Within DFT (r2SCAN), Fe1 Ni1 Sb2 Zr2 (space group I-42d, No. 122) is found to have an average volume per atom of 18.8 Å3/atom.
Within DFT (r2SCAN), Ba1 Ge1 Sn1 Zn2 (space group I4mm, No. 107) is found to have an average volume per atom of 23.8 Å3/atom.
Cl6 Mg1 Rb1 Rh1 (space group P312, No. 149) was studied in r2SCAN+rVV10, where its average volume per atom equals 27.5 Å3/atom.
Within DFT (r2SCAN), Co3 Cu2 Y1 (space group P6/mmm, No. 191) is found to have an average volume per atom of 14.1 Å3/atom.
Within r2SCAN+rVV10, Cl6 Ga1 Rb3 (space group Cmc2$_1$, No. 36) is found to have an average volume per atom of 32.0 Å3/atom.
Ir2 La1 Sc1 Ti1 (space group I-4m2, No. 119) was studied in DFT (r2SCAN), where its average volume per atom equals 21.0 Å3/atom.
C$_{14}$H$_{15}$F$_6$IrO (space group P-1, No. 2) was studied in r2SCAN+rVV10, where its average volume per atom equals 9.7 Å3/atom.
Within DFT (r2SCAN), Ga3 Ni1 Ru2 Sc3 (space group P-62m, No. 189) is found to have an average volume per atom of 16.1 Å3/atom.
La1 O6 Sr2 W1 (space group C2/m, No. 12) was studied in r2SCAN+U, where its average volume per atom equals 15.1 Å3/atom.
Within DFT (r2SCAN), Bi1 Rh2 Sn1 Sr1 (space group P4/nmm, No. 129) is found to have an average volume per atom of 22.9 Å3/atom.
Ta2Nb2Rh (space group I4/mmm) was studied in DFT (r2SCAN), where its average volume per atom equals 17.1 Å3/atom.
Within r2SCAN+rVV10, C$_{24}$H$_{30}$Cl$_2$N$_6$Pd (space group P-1, No. 2) is found to have an average volume per atom of 9.6 Å3/atom.
Experiment gives AlPO4 (C2/c) a volume of 22.51 Å³/atom (diffraction). AlPO4 (space group C2/c) was studied in DFT (r2SCAN), where its average volume per atom equals 22.9 Å3/atom.
Within DFT (r2SCAN), Ag3 Ba1 Zn2 (space group Cmcm, No. 63) is found to have an average volume per atom of 21.9 Å3/atom.
Within r2SCAN+rVV10, Cl6 Tl1 V1 (space group R-3, No. 148) is found to have an average volume per atom of 24.0 Å3/atom.
Ca1 In1 Pd1 (space group P-62m, No. 189) was studied in DFT (r2SCAN), where its average volume per atom equals 22.5 Å3/atom.